With DFT-LDA, we obtain for neutral V_Se (site 2 of 3) in platinum selenide Pt2Se3 (No. 12) (30-atom simulation cell, Se-rich chemical potentials) (remark: doubtful: it includes the strain energy of another functional's geometry) an E_form of 2.59 eV. Calculations on neutral V_S (site 1 of 8) in tin niobium molybdenum sulfide SnNb2MoS8 (No. 156) (36-atom supercell, elemental reference states) with PET-OMat-S (machine-learned potential) (remark: doubtful: it includes the strain energy of another functional's geometry) yield an E_form of 2.56 eV. With r²SCAN+rVV10, we obtain for the lead oxide PbO (No. 19) a mean atomic volume of 18.9 Å³/atom. As measured, PbO (P4/nmm) has a volume of 19.64 Å³/atom (diffraction). Calculations on the (010) surface of CoCu2Al (C2/m) (4.0 Å film) with PET-OMat-S (machine-learned potential) yield a specific surface energy of 1.90 J/m².